Calculated properties

PbH3F2NOS (P-1), at 0.5 GPa | r2SCAN+rVV10+SOC | V/N 13 Å³/atom
Rb2Si2Se5 (C2/c), (001) biaxial strain, ε∥ = -3.6%, ε⊥ = 0 | HSE06 | calculated min. direct gap 3.590 eV
CrAu8 (I4/mmm) | r2SCAN | density of states within about 0.2 eV of the Fermi energy 0.297 states/eV per atom | degree of spin polarisation around EF -9.04 % | largest atomic spin magnetic moment 3.909 μB
CaLaCo4Ge4 (P4/mmm) | PBEsol | V/N 16 Å³/atom
PbZrO3 (I4/m), at 5 GPa | PBEsol | V/N 15 Å³/atom; vs lab value: PbZrO3 (Pbam) at ambient pressure: volume 14.25 Å³/atom (300 K, diffraction)
V4N (Pm-3m), under biaxial strain of -0.5% in the (110) plane | r2SCAN | mass density 6.039 g/cm³ | average nearest-neighbor distance ⟨dNN⟩ 2.113 Å | distance from vanadium to the closest atom in its first coordination shell 1.945 Å | maximum first-shell bond length around vanadium 2.799 Å | relative change in the (110) interplanar spacing 1.270 %
GaB4As3P2 (R3m) | HSE06 (remark: doubtful: it includes the strain energy of another functional's geometry) | formation energy -0.1 eV/atom
Zr4NbC3N2 (R-3m) | r2SCAN | formation energy -1.4 eV/atom
tetragonal spinel ZnV2O4, under biaxial strain of +2% in the (100) plane | PBEsol | V/N 10 Å³/atom; vs lab value: unstrained ZnV2O4 (Fd-3m): volume 10.62 Å³/atom (diffraction)
MnGaAl3 (Imma), spin-unpolarized | PBEsol | V/N 15 Å³/atom
RhGe2 (Fm-3m) | PET-MAD-S 1.6 (machine-learned potential) | speed of sound (longitudinal, polycrystalline) 4.157 km s⁻¹ | polycrystalline shear wave velocity 1.239 km s⁻¹ | Debye temperature (elastic) 163.9 K
CdHgSTe (P3m1), +1.5% biaxial strain in the (11-20) plane | LDA | lowest zone-center optical phonon frequency (negative if imaginary) 25.77 cm^-1